First-principles data

## rhombohedral V$_3$WNi$_3$Si$_5$ [R3m]
DFT (r2SCAN) results
density of states within about 0.4 eV of the Fermi energy: 0.506 states/eV per atom
spin polarisation near the Fermi level: 15.98 %
largest local magnetic moment (spin contribution): 0.900 μ_B

## cubic triiron aluminide [Fm$\bar{3}$m]
PBEsol+SOC results
magnetic moment: 1.45 μB/atom
observed: saturation moment per atom = 1.3 μB

## rhombohedral CdZn$_3$SnO$_6$ [R3m], [1$\bar{1}$00]–[0001] shear strain: +4.5%
SevenNet-0 (machine-learned potential) results
ΔE vs. the undeformed cell: 2.589 meV atom⁻¹
shear stress: 1.401 GPa

## trigonal SrHfTeO$_6$ [P312]
r²SCAN0 results
cell volume per atom: 14.4 Å³ per atom

## cubic Cs$_2$LiFeC$_6$N$_6$ [Fm$\bar{3}$m]
DFT-LDA results
magnetic moment: 0.06 μB/atom

## cubic titanium monosilicide [Pm$\bar{3}$m]
DFT (r2SCAN) results
volumetric mass density: 4.223 g/cm³
average nearest-neighbour interatomic distance: 2.687 Å
length of lattice vector a: 3.103 Å
mean Ti-site bond distance (CN = 8): 2.687 Å
observed: TiSi (FeB type, Pnma): density = 4.34 g/cm³

## tetragonal Pt$_6$NiBi [P4/mmm]
PET-OMat-S (machine-learned potential) results
cell volume per atom: 16.3 Å³ per atom

## orthorhombic LiCoN [Pmn2$_1$], (010) in-plane biaxial strain of +4.5%
DFT (r2SCAN) results
density of states within about 0.2 eV of the Fermi energy: 0.576 states/eV per atom
ΔE vs. the undeformed cell: 22.56 meV atom⁻¹
average in-plane stress (σ$_{xx}$ + σ$_{yy}$)/2 (tensile > 0): 8.092 GPa

## cubic Cs$_2$NbI$_6$ [Fm$\bar{3}$m]
SCAN+rVV10 results
remark: doubtful: a missing or small moment may come from starting with too little spin, or none
density of states within about 0.2 eV of the Fermi energy: 1.147 states/eV per atom

## trigonal Y$_3$Sb$_2$Te [P$\bar{3}$m1]
OFR2 results
formation energy per atom: -1.40 eV/atom

## Mg2C3 [Pnnm], at 6 GPa
DFT (r2SCAN) results
effective mass of electrons: 0.46 m₀

## monoclinic Na$_2$ScBiSe$_2$S$_2$ [P2/m], (001) in-plane biaxial strain of +0.5%
SevenNet-0+D3(BJ) (machine-learned potential) results
cell volume per atom: 22.9 Å³ per atom

## rhombohedral Ba$_4$IrSe$_6$ [R$\bar{3}$c]
DFT (PBEsol) results
formation energy per atom: -1.51 eV/atom

## tetragonal carbon dioxide [P4$_2$/mnm], at a pressure of 2 GPa
rVV10 results
cell volume per atom: 12.3 Å³ per atom
observed: CO2 (Pa-3) at ambient pressure: volume = 14.82 Å³/atom (150 K, diffraction)

## orthorhombic Sc$_8$AlInBi$_2$N$_4$ [Imm2], (001) in-plane biaxial strain of +2%
DFT (r2SCAN) results
longest In–X distance (X = first-shell neighbor): 3.387 Å
(001) out-of-plane strain: -1.234 %

## tetragonal Mg$_3$HgAg$_2$ [P4/mmm]
M06-SX results
density of states within about 0.2 eV of the Fermi energy: 0.239 states/eV per atom

## orthorhombic La$_2$Pt$_3$In$_3$ [Amm2]
optB88-vdW results
cell volume per atom: 23.6 Å³ per atom

## rhombohedral TaTi$_3$Si$_4$C$_8$ [R3m], at a pressure of 6 GPa
hybrid DFT (HSE06) results
cell volume per atom: 11.4 Å³ per atom

## tetragonal ZrTa$_2$Al$_4$ [I4/mmm]
AM05 results
cell volume per atom: 17.2 Å³ per atom

## tetragonal HfFe$_4$Al$_8$ [I4/mmm], at a pressure of 5 GPa
DFT (r2SCAN) results
elastic modulus C$_{13}$: 61.29 GPa
elastic modulus C$_{33}$: 354.9 GPa
elastic modulus C$_{44}$: 83.36 GPa
largest local magnetic moment (spin contribution): 1.748 μ_B
polycrystalline Poisson's ratio ν (Hill average): 0.223
longitudinal sound speed in the polycrystalline material: 7.150 km/s

## triclinic C$_{28}$H$_{24}$N$_2$O$_4$Se$_4$ [P$\bar{1}$]
rVV10 results
remark: doubtful
hole effective mass (harmonic mean over directions): 4.232 m₀

## orthorhombic C₆H₁₈AlCl₃N₂ [Pnma, orthorhombic], ε_[100] = +1%, uniaxial
HSE06+D3 results
remark: doubtful
hole effective mass (harmonic mean over directions): 2.936 m₀

## tetragonal CsKSe [P4/nmm]
optB88-vdW results
calculated energy band gap: 2.04 eV

## HgMg4S3Se2 [Imm2]
DFT (PBEsol) results
cell volume per atom: 24.5 Å³ per atom